Computed values

Pd (Fm-3m) | PBEsol | V/N: 14.5 Å³ per atom [experiment: volume = 14.75 Å³/atom (diffraction)]
VSe₂, As substitutional on Se (As_Se) in a sheet, 7.14% As | PW91 (remark: doubtful) | work function φ: 5.27 eV
In₄GaBP₃As₃ (Cm) | r2SCAN | harmonic average of the effective mass of holes over crystal directions: 0.106 mₑ | mixing enthalpy with respect to Cm In₄Ga₂P₃As₃ and Cm In₄B₂P₃As₃: 5.516 meV atom⁻¹
(110)-oriented TiTaRu₂ surface (P4/mmm), 6.5 Å film | PBEsol | density of states within about 0.2 eV of the Fermi energy: 0.781 states/eV per atom